First-principles data

orthorhombic Ga2Te3 (Imm2, no. 44) / r2SCAN / atomic volume: 32.3 A^3/atom
CuAl2-type Cr2B / r2SCAN / atomic volume: 9.2 A^3/atom; vs measured: volume 9.67 Å³/atom (diffraction)
rhombohedral RbK2Ag3As2 (R-3m, no. 166) / r2SCAN+rVV10 / atomic volume: 27.4 A^3/atom
KZn2(BO3)Cl2 (R32) / r2SCAN / atomic volume: 20.7 A^3/atom
tetragonal SrCo2B2 (I4/mmm, no. 139) / r2SCAN / atomic volume: 13.6 A^3/atom
NaCu2O2 (Pnma) / r2SCAN+rVV10 / atomic volume: 11.5 A^3/atom
cavoite (CaV3O7) / r2SCAN+U / atomic volume: 13.0 A^3/atom; vs measured: volume 13.00 Å³/atom (212 K, diffraction)
cubic V6PdGa (Pm-3, no. 200), no spin / r2SCAN / atomic volume: 13.5 A^3/atom
tetragonal PtAg8 (I4/mmm, no. 139) / r2SCAN / atomic volume: 17.0 A^3/atom
monoclinic Mn5C2 (C2/c, no. 15), no spin / r2SCAN+rVV10 / atomic volume: 8.7 A^3/atom; vs measured: Mn5C2 (C2/c): volume 9.66 Å³/atom (298 K, diffraction)
rhombohedral Gd3GaO6 (R-3, no. 148) / r2SCAN / atomic volume: 14.0 A^3/atom; vs measured: Gd3GaO6 (Cmc21): volume 13.89 Å³/atom (diffraction)
fcc Co / r2SCAN+rVV10 / atomic volume: 10.7 A^3/atom; vs measured: volume 11.13 Å³/atom (291 K, diffraction)
tetragonal Zr2MoIn (P4/mmm, no. 123) / r2SCAN / atomic volume: 20.4 A^3/atom
Mo2Co3Si Laves phase / PBEsol / atomic volume: 11.7 A^3/atom
tetragonal CdIn2Se4 (P-42m, no. 111) / r2SCAN+rVV10 / atomic volume: 28.6 A^3/atom
monoclinic Sr3MoN4 (C2/c, no. 15) / HSE06 / atomic volume: 18.7 A^3/atom; vs measured: volume 18.70 Å³/atom (293 K, diffraction)